Calculated properties

Compound  Space group  Case  Theory  Calculated max. energy gap near EF [eV]  Calculated electronic gap between occupied and empty levels [eV]  observed
Cu2HgSnS4  I-42m, no. 121  Ge_Sn center, substituted fraction x = 1/4  HSE06  0.822  0.822  undoped Cu2HgSnS4 (I-42m): band gap = 0.83 eV (powder, UV/Vis/NIR diffuse reflectance)
two-layer pseudowollastonite (CaSiO3)  -  Se_Si center (site 1 of 2), substituted fraction x = 1/6  r²SCAN+rVV10  2.773  2.773  -